Calculated properties

SiO2 (space group I41/amd), +1% uniaxial strain along [100] by HSE06 hybrid DFT -> computed smallest direct gap 7.453 eV; vs observed: unstrained SiO2 (P42/mnm): optical gap = 8.75 eV (single crystal, 290 K, optical absorption threshold)
WO₃ (space group No. 60), at 12 GPa by HSE06 hybrid DFT -> computed band gap 3.03 eV; vs observed: WO3 (monoclinic, P21/c) at ambient pressure: band gap = 2.8 eV
Au8In2SnPbSb4 (space group Cmmm), +3% shear strain between [100] and [010] by HSE06 hybrid DFT -> density of states within about 0.4 eV of the Fermi level 0.378 states/eV per atom, energy relative to the unstrained cell -0.229 meV/atom, shear stress -0.090 GPa
Ga₂Al₃PAs₄ (space group No. 44) by PET-OMat-S (machine-learned potential) -> elastic Debye temperature 372.0 K
rutile MgF2 (space group P42/mnm), -3% biaxial strain in the (001) plane by HSE06@PBE -> computed smallest direct gap 9.649 eV; vs observed: unstrained MgF2 (P42/mnm): band gap = 12.0 eV
HfTi4W5 (space group P4/mmm) by HSE06 hybrid DFT -> formation energy 0.23 eV/atom
Cu₂Te (space group No. 129) by rVV10 -> density of states within about 0.2 eV of the Fermi level 0.296 states/eV per atom, energy relative to the C2/m structure 92.79 meV/atom
orthorhombic KCNS, uniaxial strain ε = +1% along [100] by DFT-LDA -> energy relative to the unstrained cell 0.159 meV/atom, uniaxial stress, positive in tension 0.288 GPa
RuNi₅Cu₂ (space group No. 187), at 2.5 GPa by r2SCAN meta-GGA -> volume 11.3 Å³/atom
MnCu₂TeO₆ (space group No. 146) by HSE06 hybrid DFT -> largest spin moment on one atom 3.620 μB
Ba₂Pt₄GeSb₃ (space group No. 115), +2.4% (110) biaxial strain by vdW-DF-cx (remark: doubtful) -> density of states within about 0.2 eV of the Fermi level 0.608 states/eV per atom
YSc₂Al₂N₅ (space group No. 160), -1% (0001) biaxial strain by r2SCAN meta-GGA -> volume 10.6 Å³/atom